Sr$_6$Zn$_5$Al [Cmmm, no. 65]; DFT-PBEsol; volume 28.3 Å³ per atom
Fe$_2$GeO$_5$ [Cmcm, no. 63]; MACE-MPA-0 (machine-learned potential); volume 11.6 Å³ per atom
Ba2HfNbO6 [Fm-3m]; DFT (r2SCAN); volume 14.1 Å³ per atom
Hf$_2$Sn$_2$PtSe$_{10}$ [Cm, no. 8]; r²SCAN+rVV10; volume 25.2 Å³ per atom
SmPtSi [I4$_1$md, no. 109]; SevenNet-0 (machine-learned potential); volume 21.0 Å³ per atom
RhRu$_6$ [C2/m, no. 12]; GFN1-xTB (tight binding); volume 14.1 Å³ per atom
SeO$_2$ (selenious anhydride) [P4$_1$2$_1$2, no. 92]; DFT-PBEsol; volume 14.1 Å³ per atom [experimental value: SeO2 (P42/mbc): volume 14.75 Å³/atom (286 K, diffraction)]
TiFeCuAl [F$\bar{4}$3m, no. 216]; EAM (force field); volume 14.1 Å³ per atom
PtIn$_4$Ga [P4/mmm, no. 123]; r²SCAN+SOC; volume 23.0 Å³ per atom
Ba2SrSb2 [P-3m1]; DFT-PBEsol; volume 41.0 Å³ per atom
Zr$_2$TaC$_2$N [P3m1, no. 156]; SevenNet-0 (machine-learned potential); volume 12.3 Å³ per atom
La$_2$Pd$_6$Sn [P$\bar{3}$m1, no. 164]; DFT (r2SCAN); volume 20.0 Å³ per atom
TiSnO$_4$ [I4$_1$md, no. 109]; DFT (r2SCAN); volume 11.3 Å³ per atom
La$_2$Ni$_2$O$_5$ [P4$_2$/m, no. 84]; DFT-PBEsol; volume 12.8 Å³ per atom
Li$_2$ZnGeO$_4$ (lithium zinc orthogermanate) [Pmn2$_1$, no. 31]; DFT (r2SCAN); volume 10.7 Å³ per atom
PbSnCdSe$_3$ [C2, no. 5]; DFT-PBEsol; volume 25.6 Å³ per atom
BaRuTeO$_6$ [P312, no. 149]; SevenNet-l3i5 (machine-learned potential); volume 15.9 Å³ per atom
CsRb2Mg12As9 [Cmmm]; DFT (r2SCAN); volume 26.4 Å³ per atom
CaMgCu [P$\bar{6}$2m, no. 189]; r²SCAN+D3(BJ)-ATM; volume 22.2 Å³ per atom
AuInBi [C2/m, no. 12]; hybrid DFT (HSE06); volume 26.4 Å³ per atom
Sc$_5$Fe [C2/m, no. 12]; MACE-MPA-0 (machine-learned potential); volume 21.7 Å³ per atom
Ag$_{12}$CuAu [Cmmm, no. 65]; DFT (r2SCAN); volume 16.9 Å³ per atom
CdHg$_2$Zn$_2$Se$_5$ [Imm2, no. 44]; PET-MAD-S 1.6 (machine-learned potential); volume 26.6 Å³ per atom
CaCdC$_4$N$_4$S$_4$ [C2, no. 5]; PET-MAD-S 1.6 (machine-learned potential); volume 19.8 Å³ per atom
TiCuAl$_3$ [P3m1, no. 156]; MACE-MPA-0 (machine-learned potential); volume 16.4 Å³ per atom
Ba2CrO3F [P4/nmm]; DFT (r2SCAN); volume 15.6 Å³ per atom
Fe$_3$Ge [Pm$\bar{3}$m, no. 221]; PET-OMat-S (machine-learned potential); volume 12.0 Å³ per atom [experimental value: Fe3Ge (P63/mmc): volume 12.21 Å³/atom (diffraction)]
HfNiGe [Pnma, no. 62]; DFT (r2SCAN); volume 15.1 Å³ per atom
Co$_4$PdNi$_3$ [C2/m, no. 12]; PET-OMat-S (machine-learned potential); volume 11.5 Å³ per atom
Cd$_3$S$_2$Te [P3m1, no. 156]; PET-OMat-S (machine-learned potential); volume 29.3 Å³ per atom
AgBiSF$_2$ [Cmcm, no. 63]; DFT (r2SCAN); volume 19.7 Å³ per atom
YScAg$_4$ [P4/mmm, no. 123]; DFT-PBEsol; volume 19.2 Å³ per atom